Calculated properties

Q: What does r2SCAN, harmonic give for AgNbZr in P4/nmm, #129?
A: The lowest zone-centre optical mode frequency calculated with r2SCAN (negative if imaginary) is 79 cm^-1, the highest Γ-point phonon frequency without LO-TO splitting (r2SCAN) is 227 cm^-1, the ω_min at cell-doubling q-points (r2SCAN, negative if imaginary) is 34 cm^-1, the largest imaginary phonon frequency (r2SCAN, given as negative, 0 if none) is 0 cm^-1, the ω_max (r2SCAN) is 227 cm^-1 and the centre of gravity of the r²SCAN vibrational density of states is 139 cm^-1.

Task: estimate the r2SCAN+rVV10, harmonic result for Y3SiN2 in P6_3/mmc, #194.
Answer: lowest zone-centre optical mode frequency calculated with r2SCAN (negative if imaginary) 57 cm^-1, highest Γ-point phonon frequency without LO-TO splitting (r2SCAN) 491 cm^-1, ω_min at cell-doubling q-points (r2SCAN, negative if imaginary) -79 cm^-1, largest imaginary phonon frequency (r2SCAN, given as negative, 0 if none) -79 cm^-1 and ω_max (r2SCAN) 501 cm^-1

Task: estimate the r2SCAN, harmonic result for Hf3MgN in Cmcm, #63.
Answer: lowest zone-centre optical mode frequency calculated with r2SCAN (negative if imaginary) 79 cm^-1, highest Γ-point phonon frequency without LO-TO splitting (r2SCAN) 561 cm^-1, ω_min at cell-doubling q-points (r2SCAN, negative if imaginary) 49 cm^-1, largest imaginary phonon frequency (r2SCAN, given as negative, 0 if none) 0 cm^-1, ω_max (r2SCAN) 562 cm^-1 and centre of gravity of the r²SCAN vibrational density of states 222 cm^-1

Task: estimate the r2SCAN, harmonic result for Ti4ON in I4_1md, #109.
Answer: lowest zone-centre optical mode frequency calculated with r2SCAN (negative if imaginary) 19 cm^-1, highest Γ-point phonon frequency without LO-TO splitting (r2SCAN) 604 cm^-1, ω_min at cell-doubling q-points (r2SCAN, negative if imaginary) 129 cm^-1, largest imaginary phonon frequency (r2SCAN, given as negative, 0 if none) 0 cm^-1, ω_max (r2SCAN) 611 cm^-1 and centre of gravity of the r²SCAN vibrational density of states 340 cm^-1

Task: estimate the r2SCAN, harmonic result for Hf3GeO8 in I-42m, #121.
Answer: lowest zone-centre optical mode frequency calculated with r2SCAN (negative if imaginary) 89 cm^-1, highest Γ-point phonon frequency without LO-TO splitting (r2SCAN) 772 cm^-1, ω_min at cell-doubling q-points (r2SCAN, negative if imaginary) 27 cm^-1, largest imaginary phonon frequency (r2SCAN, given as negative, 0 if none) 0 cm^-1, ω_max (r2SCAN) 805 cm^-1 and centre of gravity of the r²SCAN vibrational density of states 387 cm^-1

Q: What does r2SCAN+rVV10, harmonic give for MoCu2O4 in I4_1/amd, #141 (remark: relaxed again into space group Fddd, with a volume 20% smaller than its try's)?
A: The lowest zone-centre optical mode frequency calculated with r2SCAN (negative if imaginary) is -41 cm^-1, the highest Γ-point phonon frequency without LO-TO splitting (r2SCAN) is 916 cm^-1, the ω_min at cell-doubling q-points (r2SCAN, negative if imaginary) is -24 cm^-1, the largest imaginary phonon frequency (r2SCAN, given as negative, 0 if none) is -41 cm^-1 and the ω_max (r2SCAN) is 925 cm^-1.

Task: estimate the r2SCAN, harmonic result for La8InAl7O24 in Pm-3m.
Answer: lowest zone-centre optical mode frequency calculated with r2SCAN (negative if imaginary) -172 cm^-1, highest Γ-point phonon frequency without LO-TO splitting (r2SCAN) 870 cm^-1, ω_min at cell-doubling q-points (r2SCAN, negative if imaginary) -162 cm^-1, largest imaginary phonon frequency (r2SCAN, given as negative, 0 if none) -172 cm^-1 and ω_max (r2SCAN) 938 cm^-1

Task: estimate the r2SCAN+rVV10, harmonic result for HgInAsSe in R3m.
Answer: lowest zone-centre optical mode frequency calculated with r2SCAN (negative if imaginary) 24 cm^-1, highest Γ-point phonon frequency without LO-TO splitting (r2SCAN) 221 cm^-1, ω_min at cell-doubling q-points (r2SCAN, negative if imaginary) 17 cm^-1, largest imaginary phonon frequency (r2SCAN, given as negative, 0 if none) 0 cm^-1, ω_max (r2SCAN) 229 cm^-1 and centre of gravity of the r²SCAN vibrational density of states 124 cm^-1

Q: What does r2SCAN, harmonic give for BeCd2O3 in Cmc2_1, #36?
A: The lowest zone-centre optical mode frequency calculated with r2SCAN (negative if imaginary) is 77 cm^-1, the highest Γ-point phonon frequency without LO-TO splitting (r2SCAN) is 757 cm^-1, the ω_min at cell-doubling q-points (r2SCAN, negative if imaginary) is 31 cm^-1, the largest imaginary phonon frequency (r2SCAN, given as negative, 0 if none) is 0 cm^-1, the ω_max (r2SCAN) is 823 cm^-1 and the centre of gravity of the r²SCAN vibrational density of states is 361 cm^-1.

Q: What does harmonic phonons (r2SCAN, with PBEsol+U's Born charges) give for 6H-MnSrO3 in P6_3/mmc, #194?
A: The lowest zone-centre optical mode frequency calculated with r2SCAN (negative if imaginary) is 31 cm^-1, the highest Γ-point phonon frequency without LO-TO splitting (r2SCAN) is 815 cm^-1, the ω_min at cell-doubling q-points (r2SCAN, negative if imaginary) is 29 cm^-1, the largest imaginary phonon frequency (r2SCAN, given as negative, 0 if none) is -17 cm^-1 and the ω_max (r2SCAN) is 815 cm^-1.
When MnSrO3 (Pm-3m) is measured, the highest zone-centre phonon is 508 cm⁻¹ (polycrystal, 95.8% dense, 80 K, Raman).

Q: What does r2SCAN, harmonic give for ZnSc4N3 in P63/mmc?
A: The lowest zone-centre optical mode frequency calculated with r2SCAN (negative if imaginary) is 34 cm^-1, the highest Γ-point phonon frequency without LO-TO splitting (r2SCAN) is 599 cm^-1, the ω_min at cell-doubling q-points (r2SCAN, negative if imaginary) is 22 cm^-1, the largest imaginary phonon frequency (r2SCAN, given as negative, 0 if none) is 0 cm^-1, the ω_max (r2SCAN) is 606 cm^-1 and the centre of gravity of the r²SCAN vibrational density of states is 321 cm^-1.

Task: estimate the r2SCAN, harmonic result for orthorhombic-I HfO2.
Answer: lowest zone-centre optical mode frequency calculated with r2SCAN (negative if imaginary) 83 cm^-1, highest Γ-point phonon frequency without LO-TO splitting (r2SCAN) 784 cm^-1, ω_min at cell-doubling q-points (r2SCAN, negative if imaginary) 51 cm^-1, largest imaginary phonon frequency (r2SCAN, given as negative, 0 if none) 0 cm^-1, ω_max (r2SCAN) 784 cm^-1 and centre of gravity of the r²SCAN vibrational density of states 369 cm^-1
As measured, HfO2 (P21/c) has a highest zone-centre phonon of 773 cm⁻¹ (Raman scattering).